Computed values

compound & space group & case & method & volume [Å³/atom] & experiment \\
\hline
kesterite Cu$_2$ZnGeSe$_4$ & - & -4.5% biaxial strain in the (100) plane & DFT-r2SCAN & 20.9 & unstrained Cu2ZnGeSe4 (I-42m): volume 21.73 Å³/atom (diffraction) \\
ZnSnO$_3$ & R32, no. 155 & - & DFT-PBEsol & 11.4 & - \\
HfZrO$_4$ & P$\bar{4}$m2, no. 115 & -3% biaxial strain in the (001) plane & DFT-PBE & 10.9 & - \\
ZrTiO$_4$ & P$\bar{4}$m2, no. 115 & at 10 GPa & DFT (LDA) & 9.6 & - \\